First-principles data

| Formula | Space group | System | Theory | Remark | Result | measured |
|---|---|---|---|---|---|---|
| La3PSe2 | C2/m | (010)-oriented surface, 12.7 Å film | r²SCAN+SOC | doubtful: it includes the strain energy of another functional's geometry | surface energy 1.26 J/m² | - |
| orthorhombic lanthanum vanadite | - | - | DFT (PBEsol) | not the ground state | electronic DOS in a window of about ±0.4 eV centered on the Fermi energy 0.498 states/eV per atom; spin polarization near the Fermi level 84.00 %; largest local spin magnetic moment μ_spin 1.493 μ_B | ordered moment = 1.3 μB (for V, roughly, by neutron scattering) |
| MoS3SeTa | R3m | - | OFR2 | - | electronic DOS in a window of about ±0.4 eV centered on the Fermi energy 0.370 states/eV per atom | - |
| AlCu2Ti | Fm-3m | point defect Ga(Ti), 25% Ga | PBEsol+DMFT | - | largest persistent d-electron local moment in the paramagnet 0.228 μ_B; largest instantaneous d-shell moment m_inst 1.663 μ_B | - |
| Al2WZn | I-4m2 | point defect Zr(W), 1 in 9 | DFT (PBEsol) | - | energy of substitution -0.58 eV | - |
| GeTe3Ti | - | 2D sheet | DFT (r2SCAN) | doubtful: a missing or small moment may come from starting with too little spin, or none | electronic DOS in a window of about ±0.4 eV centered on the Fermi energy 0.710 states/eV per atom | - |
| Mo3TaW4 | Pmmm | point defect V(W)^{×} (next to 4 Mo and 4 Ta), 32-atom cell | LAK | - | electronic DOS in a window of about ±0.4 eV centered on the Fermi energy 0.458 states/eV per atom | - |
| Ag3Li2Lu | P-3m1 | - | PET-OMAD-S (machine-learned potential) | - | isotropic shear modulus μ (Hill approximation) 18.62 GPa; VRH-averaged elastic modulus E 50.02 GPa; highest Gamma-point phonon wavenumber of the calculated cell 355.0 1/cm; Poisson's ratio (Voigt–Reuss–Hill average) 0.343; polycrystalline P-wave velocity 3.134 km s⁻¹; isotropic aggregate VS 1.531 km s⁻¹ | - |
| LaP2Pt2Sr | P63/mmc | point defect P(Pt)^{×}, 36-atom cell | hybrid DFT (HSE06) | - | electronic DOS in a window of about ±0.4 eV centered on the Fermi energy 0.245 states/eV per atom | - |
| Ti2VIr3 | P4/mmm | (101) surface, 11.0 Å film | BEEF-vdW | doubtful: it includes the strain energy of another functional's geometry | surface energy 2.34 J/m² | - |
| ordered In0.625Al0.375P0.125Sb0.875 | Pm | point defect V(Sb)^{×} (site 2 of 7), 32-atom cell | hybrid DFT (HSE06) | - | calculated ε(lowest unoccupied) − ε(highest occupied) 0.000 eV | - |
| barium titanate | C2221 | point defect Fe(Ti) (site 1 of 2), 1 in 6 | DFT (r2SCAN) | - | net spin magnetic moment per cell 4 μ_B; largest local spin magnetic moment μ_spin 3.225 μ_B | - |
| AlCuMg2 | P4mm | (110)-oriented surface, 6.4 Å film | hybrid DFT (HSE06) | - | work function 3.92 eV | - |
| L12 FePd3 | - | point defect Sc(Fe), 1 in 8 | PBEsol+DMFT | - | largest persistent d-electron local moment in the paramagnet 2.986 μ_B; largest instantaneous d-shell moment m_inst 3.101 μ_B | - |
| Ag2ClBr | I-42d | S substituting for Cl, 1 in 8 | TASK | doubtful | net spin magnetic moment per cell 1.012 μ_B; largest local spin magnetic moment μ_spin 0.259 μ_B | - |
| Ir2NiSc3Sn3 | P-62m | - | DFT (r2SCAN) | doubtful | electronic DOS in a window of about ±0.4 eV centered on the Fermi energy 0.271 states/eV per atom | - |
| ZrPtPdIn | F-43m | (110) surface, 6.9 Å film | r²SCAN+SOC | - | electronic DOS in a window of about ±0.2 eV centered on the Fermi energy 0.526 states/eV per atom | - |
| Ruddlesden-Popper strontium orthotitanate | I4/mmm | (100)-oriented surface, 9.7 Å film | MS-B86bl | - | EA 1.57 eV | - |
| Mg2FeGa3 | P63/mmc | (10-10) surface, 4.5 Å film | DFT (r2SCAN) | - | total magnetic moment per atom 0.45 μB per atom | - |
| InPS2Se2 | C2 | (100)-oriented surface, 5.9 Å film | DFT (PBEsol) | - | E_vac − E_VBM 5.59 eV | - |
| vanadium(III) fluoride | Pnma | - | PET-OMat-S (machine-learned potential) | - | V/N 14.3 A^3/atom | VF3 (R-3c): volume = 12.95 Å³/atom (diffraction) |
| NbW2Mo4 | I4mm | (110) surface, 11.1 Å film | DFT (r2SCAN) | doubtful | electronic DOS in a window of about ±0.2 eV centered on the Fermi energy 0.676 states/eV per atom | - |
| Co2Sc2Zn | Immm | (100)-oriented surface, 7.9 Å film | hybrid DFT (HSE06) | - | work function 3.86 eV | - |
| CsRb2MgBr5 | Immm | (100) surface, 5.2 Å film | DFT (r2SCAN) | - | E_vac − E_VBM 5.64 eV | - |
| Pd2PtZr | P4/mmm | - | r²SCAN-L | - | electronic DOS in a window of about ±0.4 eV centered on the Fermi energy 0.550 states/eV per atom | - |
| NaO6RuSr2 | P21/c | point defect Na(Sr)^{×}, 40-atom cell, from the pure elements | hybrid DFT (HSE06) | doubtful: it includes the strain energy of another functional's geometry | formation enthalpy 4.88 eV | - |
| CuMnSe3Sr | Cmcm | point defect V(Mn)^{×}, 36-atom cell, from the pure elements | DFT (r2SCAN) | - | formation enthalpy 2.66 eV | - |
| ordered AgGaSe0.75S1.25 | P1 | - | SevenNet-0 (machine-learned potential) | - | isotropic shear modulus μ (Hill approximation) 15.79 GPa; VRH-averaged elastic modulus E 42.93 GPa; highest Gamma-point phonon wavenumber of the calculated cell 302.9 1/cm; mixing energy relative to AgGaS2 and AgGaSe2 in the Pna21 structure 4.222 meV per atom; Poisson's ratio (Voigt–Reuss–Hill average) 0.359; polycrystalline P-wave velocity 3.836 km s⁻¹ | - |
| HfNi3Si5Ti3 | Pm | point defect V(Ti)^{×} (next to 4 Ni, 6 Si and 2 Ti), 24-atom cell, from the pure elements | r²SCAN+SOC | doubtful: it includes the strain energy of another functional's geometry | formation enthalpy 2.22 eV | - |
| HgGa2Po4 | I-42m | (101) surface, 5.5 Å film | hybrid DFT (HSE06) | - | E_vac − E_VBM 5.33 eV | - |
| Pt2PdSn6 | P-3m1 | (10-10) surface, 7.9 Å film | hybrid DFT (HSE06) | - | work function 4.45 eV | - |
| Ni2AgTe3 | P-3m1 | neutral Ni interstitial, 36-atom cell | TM | - | electronic DOS in a window of about ±0.4 eV centered on the Fermi energy 0.401 states/eV per atom | - |